Calculated properties

Formula & Space group & System & Theory & Remark & Result & measured \\
\hline
Ga4In2N3Sb3 & Cm & - & PET-MAD-S 1.6 (machine-learned potential) & - & lowest optical phonon at the zone centre (negative if imaginary) -47.84 cm⁻¹ & - \\
NbN & Fm$\bar{3}$m & - & rVV10 & without LO-TO splitting & top optical phonon 364 cm-1 & - \\
Zr2VSnSe8 & P-3m1 & - & PBE+D3(BJ) & - & energy of formation -0.9 eV/atom & - \\
CrTiN$_{2}$ & P4/mmm & - & optB86b-vdW & - & density of states within about 0.2 eV of the Fermi level 0.365 states/eV per atom; mean Fermi velocity 5.145 10⁵ m/s; spin polarisation near the Fermi level -9.08 %; largest spin moment on one atom 2.352 μB & - \\
ZrSSe & C2/m & +1.5% uniaxial strain along [010] & HSE06@PBE & - & calculated smallest direct gap 1.378 eV & - \\
Sn$_{4}$S$_{2}$SeTe & Pm & - & PET-OMat-S (machine-learned potential) & doubtful: it includes the strain energy of another functional's geometry & energy of formation -0.4 eV/atom & - \\
ZrS$_{2}$ & - & two-dimensional crystal, uniaxial strain of +1% parallel to the shortest primitive vector & r2SCAN & - & mean distance to the nearest neighbour 2.567 Å; height between the outermost atoms 2.859 Å; shortest distance from Zr to its first shell of neighbours 2.567 Å; longest distance from Zr to its first shell of neighbours 2.576 Å; transverse strain in the plane -0.195 % & - \\
VReS2Te2 & P-6m2 & - & LDA & doubtful: it includes the strain energy of another functional's geometry & energy of formation -0.5 eV/atom & - \\
rock-salt AgCl & Fm$\bar{3}$m & - & PET-OMAD-S (machine-learned potential) & - & volume 20 Å³/atom & volume 21.33 Å³/atom (diffraction) \\
Al$_{4}$Te$_{2}$SeS & P3m1 & - & PBE+D3(BJ) & - & volume 26 Å³/atom & - \\
MgGeO2 & Amm2 & at 15 GPa & PBEsol & - & longest distance from Ge to its first shell of neighbours 2.111 Å; change in volume -11.71 % & - \\
Pb$_{2}$ZrBa$_{3}$O$_{9}$ & P$\bar{3}$m1 & in the Ba$_{3}$ZrTi$_{2}$O$_{9}$ lattice & r2SCAN & - & bulk modulus 257 GPa & - \\
In3GaSe3S & P3m1 & - & PET-OMAD-S+D3(BJ) (machine-learned potential) & - & shear modulus (Hill average) 18.08 GPa; Young's modulus (Hill average) 46.57 GPa; elastic constant C11 79.02 GPa; elastic constant C12 28.70 GPa; elastic constant C13 18.05 GPa; elastic constant C33 51.52 GPa & - \\
Al$_{2}$ScN$_{3}$ & P6$_{3}$mc & +3.38% [1$\bar{1}$00]/[11$\bar{2}$0] shear strain & MACE-MPA-0 (machine-learned potential) & - & energy relative to the unstrained cell 3.896 meV/atom; shear stress 3.095 GPa & - \\
CuO & - & sheet & PBEsol & - & mean distance to the nearest neighbour 1.932 Å; height between the outermost atoms 0.527 Å; lattice constant a 3.829 Å; mean distance from the Cu site to its 4 nearest neighbours 1.932 Å & - \\
Zr$_{2}$ThO$_{6}$ & P$\bar{3}$1m & - & SevenNet-0 (machine-learned potential) & - & bulk modulus 154 GPa & - \\